Calculated properties

rock-salt yttrium monoselenide / PBE / DOS at EF: 0.539 states/eV per atom / mean Fermi speed: 7.912 10⁵ m/s
δ-hafnium nitride, +1.2% biaxial strain in the (001) plane / PBEsol / volume: 11.5 Å^3/atom; vs observed: unstrained HfN (Fm-3m): volume 11.53 Å³/atom (diffraction)
NaYF₄ (sodium yttrium fluoride) in R3̄m, No. 166, at 7.5 GPa / PET-OMat-S (machine-learned potential) / volume: 12.8 Å^3/atom
MoSnS4 in Cmmm / r2SCAN / volume: 21.2 Å^3/atom
TaWSe₄ in P3̄m1, No. 164 / rVV10 / ΔEf: -0.58 eV per atom
orthorhombic calcium hydride, +4.5% shear strain between [001] and [100] / PBE / calculated minimum vertical band gap: 3.676 eV
SnGe3C4 in C2/m / PBE0+D3(BJ)-ATM (remark: doubtful: it includes the strain energy of another functional's geometry) / relative energy E_rel (reference: Pm ordering): -11.68 meV/atom
ordered In₀.₅Ga₀.₂₅Al₀.₂₅N in Pm, No. 6 / HSE06@PBE / calculated energy gap: 1.84 eV
ordered PbS₀.₅Se₀.₅ in R3̄m, No. 166 / MS2 (remark: doubtful: it includes the strain energy of another functional's geometry) / ΔEf: -0.52 eV per atom
La2BiAl3O9 in P-3m1 / r2SCAN (remark: doubtful) / directional harmonic mean hole mass ⟨1/mh*⟩⁻¹: 1.341 m_0
V2MoRu3Si3 in Amm2, on the lattice of Ta2MoRu3Si3 / BLYP / density of states within about 0.2 eV of the Fermi energy: 1.187 states/eV per atom
karrooite (magnesium dititanate), +3% biaxial strain in the (001) plane / PBE / maximum first-shell bond length around titanium: 2.231 angstrom / perpendicular strain ε⊥ along the (001) normal: -2.066 %